Simulation summary

When ThSi (Pnma) is calculated with r²SCAN+rVV10, the ρ$_{calc}$ is 8.94 g/cm³, the energy above the lowest-energy combination of other phases is -27 meV atom⁻¹, the cohesive energy is 6.31 eV/atom and the DOS(E$_F$) is 0.55 per eV per atom. Experiment gives ThSi (Pnma) a density of 9.03 g/cm³. We ran a hybrid's calculation of manganese's light (HSE06 ΔSCF on r²SCAN+U's structure, scaled to measurement) on ordered Mg$_{0.5}$Zn$_{0.5}$S (P-4m2, tetragonal) and found that its photon energy of Mn(II) emission is 2.16 eV. When orthorhombic GeSe is calculated with HSE06+D3, the ΔH$_f$ is -0.27 eV/atom. Measurements on it find a formation enthalpy of -50.3 kJ/mol (298.15 K, fluorine combustion calorimetry). We ran r2SCAN on the (0001) face of tantalum platinum carbide Ta$_8$Pt$_2$C$_7$ (P-3m1, trigonal) and found that its E$_{surf}$ is 1.31 J/m2.